| Crystal | Symmetry | Method | Remark | Result | measured |
|---|---|---|---|---|---|
| cubic Tl2O3 | - | DFT-HSE06 | - | ΔE_f -0.6 eV atom⁻¹ | formation enthalpy -395 kJ/mol, or -0.819 eV/atom (C-M2O3 type, 298 K) |
| scheelite-type MoBaO4 | - | PET-MAD (a learned potential that was trained on r2SCAN), at its own relaxed structure and not DFT's | - | V/N 17 Å³/atom | volume 16.67 Å³/atom (298 K, diffraction) |
| helvite (Mn4Be3Si3O12S) | - | r2SCAN+D3 | D3 may have made this false | Mn spin magnetic moment m_s 4.02 μ_B | - |
| InCdCsTe3 | C2/c | r2SCAN+D4 | - | ΔE_f -0.8 eV atom⁻¹ | - |
| sillenite-type Bi12SiO20 | - | vdW-DF2 | - | unit-cell edge length a 10.486 Å | a = 10.103 Å (single crystal) |
| Bi2O2Se | I4/mmm | B3LYP | - | computed electronic band gap 1.4 eV | - |
| CdCl2-type NiCl2 | R-3m | revPBE | it relaxed far from the starting structure | ΔE_f -0.6 eV atom⁻¹ | formation enthalpy -305.5 kJ/mol, or -1.055 eV/atom (CdCl2 type) |
| 3R-InAgO2 | - | B3LYP | - | V/N 15 Å³/atom | volume 14.63 Å³/atom (diffraction) |
| antifluorite K2Se | - | SCAN | - | computed electronic band gap 2.5 eV | - |
| fersmite (Nb2CaO6) | - | DFT-r2SCAN | - | cohesive energy E_coh 6.66 eV atom⁻¹ | - |
| berndtite (SnS2) | P-3m1 | optB88-vdW | - | elastic stiffness coefficient c33 28.5 GPa; elastic stiffness coefficient c44 9.5 GPa; elastic stiffness coefficient c66 43.2 GPa | C33 39 GPa (2H (also labelled 1T), trigonal berndtite, single crystal, 295 K, rho*v_L^2 from time-domain Brillouin scattering velocity) |
| Al2Mo3O12 | P21/c | HSE06+D3 | D3 may have made this false | computed electronic band gap 5.5 eV | - |
| rock-salt CaS | Fm-3m | DFT-HSE06 | - | highest Γ-point phonon frequency including LO-TO splitting 349 cm⁻¹; zone-center LO phonon frequency 349 cm⁻¹ | zone-centre LO phonon 342 cm⁻¹ |
| tetragonal BiOI | P4/nmm | r2SCAN+D4 | - | ΔE_f -1.1 eV atom⁻¹ | - |
| cubic Mg2Ge | - | revPBE+D3 | - | bulk modulus 57 GPa | bulk modulus 54.6 GPa (single crystal, from measured single-crystal elastic constants) |
| layered VLiO2 | - | MS2 | - | ΔE_f -2.5 eV atom⁻¹ | - |